Computed values

| crystal | space group | system | experiment | functional | result |
|---|---|---|---|---|---|
| Ca4Zr3O10 | I4/mmm | - | - | HISS | volume 13.9 Å^3/atom |
| NaTl2TaO4 | Cm | - | - | r2SCAN meta-GGA | volume 19.0 Å^3/atom |
| WAu4 | R-3m | - | - | r2SCAN meta-GGA | lowest zone-center optical phonon frequency (negative if imaginary) 27.86 cm^-1 |
| Ba2AgPO6 | I4/m | - | - | GGA-PBEsol | ΔH_f -1.91 eV atom⁻¹ |
| TiNb4 | C2/m | - | - | GGA-PBEsol | computed band-gap energy 0.00 eV |
| TaMn4Ru | F-43m | -2% biaxial strain in the (111) plane | - | r2SCAN meta-GGA | near-Fermi-level density of states (DOS, window half-width ≈ 0.2 eV) 0.868 states/eV per atom; strain energy 16.29 meV atom⁻¹; average of the two in-plane principal stresses (tension taken as positive) -11.05 GPa |
| ZrTiSnS6 | P3m1 | +2% uniaxial strain along [11-20] | - | PET-OMAD-S+D3(BJ) (machine-learned potential) | lowest zone-center optical phonon frequency (negative if imaginary) 33.88 cm^-1 |
| Ga3Al2PAs4 | R3m | -2.4% uniaxial strain along [11-20], other dimensions held | - | HSE06 hybrid DFT | avg. NN distance r_NN 2.406 Å; minimum first-shell distance around Al 2.421 Å; maximum distance from Al to its first-shell neighbors 2.450 Å |
| AlLaZnIn2 | I4mm | - | - | AM05 | ΔH_f -0.38 eV atom⁻¹ |
| In2Sb2S3Se3 | R3m | - | - | HSE06+D3(BJ) | computed band-gap energy 1.23 eV |
| CaCuTeF | P4/nmm | - | - | PBEsol+D3(BJ) | volume 17.4 Å^3/atom |
| RbLiHgF6 | P312 | - | - | GGA-PBEsol | near-Fermi-level density of states (DOS, window half-width ≈ 0.2 eV) 1.114 states/eV per atom |
| TiNbMoSi5 | P4/mmm | - | - | HSE06 hybrid DFT | volume 14.4 Å^3/atom |
| LuSi2NbO8 | I-4 | - | - | PET-OMat-S+D3(BJ) (machine-learned potential) | elastic stiffness constant C44 85.25 GPa; ν_H 0.300; longitudinal sound velocity v_l (polycrystalline) 7.553 km s⁻¹; aggregate shear-wave velocity V_S 4.035 km s⁻¹; Θ_D (elastic) 626.1 K |
| Li3AgCl4 | R3m | - | - | r²SCAN50+SOC | computed direct band gap 7.182 eV |
| ScVO4 | Cmcm | - | ScVO4 (I41/amd): volume = 11.79 Å³/atom (296 K, diffraction) | r2SCAN meta-GGA | volume 13.1 Å^3/atom |
| Cd2HgZn2S5 | R3m | - | - | GGA-PBEsol | m_e* 0.10 mₑ |
| Mg2SnPbS2Se2 | Cm | +1% uniaxial strain along [001] | - | r²SCAN+rVV10+SOC | volume 22.9 Å^3/atom |
| Ta3V | P2/m | - | - | r2SCAN meta-GGA | ⟨d_NN⟩ (V site, 8-fold coordination) 2.788 Å |
| Au2Al2Se3Te | C2 | - | - | WC | computed direct band gap 0.935 eV |
| damiaoite (PtIn2) | - | -1.2% biaxial strain in the (111) plane | - | DFT-LDA | near-Fermi-level density of states (DOS, window half-width ≈ 0.2 eV) 0.366 states/eV per atom; mean magnitude of the group velocity on the Fermi surface 11.66 10⁵ m/s; strain energy 2.612 meV atom⁻¹; average of the two in-plane principal stresses (tension taken as positive) -1.704 GPa |
| barium fluorotitanate | Fm-3m | - | - | GGA-PBEsol | polycrystalline shear modulus in the Voigt-Reuss-Hill approximation 15.55 GPa; modulus of elasticity (Hill average) 41.85 GPa; elastic stiffness constant C11 114.0 GPa; elastic stiffness constant C12 10.70 GPa; elastic stiffness constant C44 4.82 GPa |
| BeZn3Te4 | P-43m | - | - | MACE-MPA-0 (machine-learned potential) | ΔH_f -0.46 eV atom⁻¹ |
| calcium hexafluoroplumbate(IV) | Fm-3m | at 4 GPa | - | BLYP | volume 19.8 Å^3/atom |